Crystal & Space group & System & Method & Remark & Result & measured \\
\hline
SmBiNb₂O₈ & C2 & - & r²SCAN & 4f moments left out & net magnetic moment μ 0.00 μ_B/atom & - \\
B1 ThSe & - & - & PBEsol & - & phonon-limited electrical resistivity at 300 K in the lowest-resistivity direction 12.51 μΩ·cm; ρ_max/ρ_min over crystal directions 1.00; phonon contribution to the electrical resistivity at 77 K (Ziman formula) 2.73 μΩ·cm; phonon-limited TCR at 300 K 0.34 % per K; Drude relaxation time at 300 K 12.6 fs; plasma frequency (PBEsol) 5.56 eV & - \\
LaTl2 & P6/mmm & - & r²SCAN & - & net magnetic moment μ 0.00 μ_B/atom & - \\
RaGaSiH & P6₃mc & - & r²SCAN & - & maximum zone-center phonon frequency without the nonanalytic correction 1336 cm^-1; strongest IR peak intensity normalized to the sum of all IR intensities 44 %; maximum IR mode intensity 3752 km/mol per formula unit; volume-normalized sum of all IR mode intensities 96.46 km/mol per Å³ & - \\
CaLu₂Po₄ & P2/m & - & r2SCAN+rVV10 & - & largest principal effective mass of holes 0.81 m_0; energy separation to the next band at the valence band maximum 0.02 eV; closest approach in energy of the next band to the lowest conduction band in the vicinity of the CBM 1.26 eV; minimum splitting between the top two valence bands near the VBM 0.01 eV & - \\
B2S3 & Cm & - & r²SCAN & - & volumetric mass density 1.52 g/cc; energy above the convex hull of competing phases -33 meV atom⁻¹; energy of cohesion 4.75 eV/atom & B2S3 (monoclinic, P21/c): density = 1.93 g/cm³; B2S3 (phase not stated): cohesive energy = 4.4 eV per atom (heats of formation) \\
RbAgF₆ & R3̄ & - & r²SCAN & - & volume per atom 15.7 Å3/atom & - \\
NaTlS₂ & I4₁/amd & - & r²SCAN & - & formation energy -0.68 eV/atom & - \\
SnIF & P3m1 & - & G0W0 from r2SCAN (with r2SCAN's spin-orbit coupling added) & - & calculated direct QP gap (G₀W₀+SOC) 3.18 eV; calculated minimum direct gap minus fundamental gap from G0W0 with spin-orbit coupling 0.33 eV & - \\
CaOsCuH₆ & R3m & - & r²SCAN & - & net magnetic moment μ 0.11 μ_B/atom & - \\
Cu₃Sn₄Se₂I₇ & P3m1 & - & HSE06+D3 & - & volume per atom 30.5 Å3/atom & - \\
NdZnPO & R-3m & - & r²SCAN & - & volume per atom 17.8 Å3/atom & - \\
BaNiCuP₂ & I4̄m2 & - & PBEsol & - & formation energy -0.70 eV/atom & - \\
CaC₄O₄ & C2/m & gap: HSE06, wavelength: 589, thickness: 500 & r2SCAN with independent particles and HSE06's gap & - & ion-clamped dielectric constant within the independent-particle approximation (IPA) 3.27 & - \\
YHS & P6̄m2 & - & HSE06 & - & calculated electronic band gap 2.47 eV & - \\
CaCd₃In₄ & P4/mmm & wavelength: 532, thickness: 10 & PBE & - & minimum plasma energy over polarizations 5.52 eV; reflectance R at λ = 532 nm 84 %; localized surface plasmon resonance quality factor −ε_1/ε_2 at 532 nm 2.15; CIELAB L* 94; a* 0.00; yellowness (b*) 1 & - \\
RbHgS & I4/mmm & - & r²SCAN & - & net magnetic moment μ 0.00 μ_B/atom & - \\
NaPd₃SnSi & Imm2 & - & r²SCAN & - & net magnetic moment μ 0.00 μ_B/atom & - \\
ScHfN₂ & R3̄m & - & PBEsol & - & logarithmically averaged phonon energy ħω_log 38.7 meV; defect-free London length λ_L 35 nm; superconducting coherence length in the clean limit 1136 nm; λ⟨ω²⟩ 952 meV² & - \\
TiNb₂Ge₂ & Cmmm & - & r²SCAN & - & volume per atom 16.4 Å3/atom & - \\
Ni2PtIn5 & R-3m & - & linear response in PBEsol & - & EPC constant λ 0.24 & - \\
KLaTe2 & R-3m & - & HSE06 & - & calculated electronic band gap 2.25 eV & - \\
Cs₂Al[B(OH)₄](OH)₄ & P4̄ & - & r²SCAN & - & net magnetic moment μ 0.00 μ_B/atom & - \\
NaLi₂H₃ & Cmc2₁ & - & r²SCAN & - & volume per atom 11.7 Å3/atom & - \\
Ca(SCN)₂ & C2/m & - & r2SCAN+rVV10 & - & volume per atom 17.7 Å3/atom & Ca(SCN)2 (C2/c): volume = 17.37 Å³/atom (diffraction) \\
ThRh3B2 & P6/mmm & - & r²SCAN & - & formation energy -0.76 eV/atom & - \\
MgCdS₂ & P3m1 & - & a calculation of effective masses (r2SCAN on HSE06's structure, without spin-orbit coupling) & - & avg. m_h* 1.26 m_0; m*_DOS,e 0.23 m_0; m*_e along the lightest axis 0.23 m_0; maximum directional electron effective mass 0.24 m_0; energy separation to the next conduction band at the CBM 1.87 eV; hole density-of-states effective mass 2.36 m_0 & - \\
Y₃Cu₃Sb₄ & I4̄3d & - & r²SCAN & - & formation energy -0.83 eV/atom & - \\
AuGaCl₄ & I4/mcm & - & HSE06 & - & calculated electronic band gap 0.75 eV & - \\
Bi₂PoTe₂ & P3̄m1 & - & r2SCAN+D4 & - & formation energy -0.21 eV/atom & - \\
AlGe₄Si₅ & I4̄ & without spin polarization & r²SCAN & - & volumetric mass density 3.51 g/cc; energy of cohesion 4.18 eV/atom; electronic density of states at the Fermi level N(E_F) 0.275 per eV per atom & - \\
NaNbN₂ & R3̄m & - & HSE06 & - & calculated electronic band gap 1.97 eV & - \\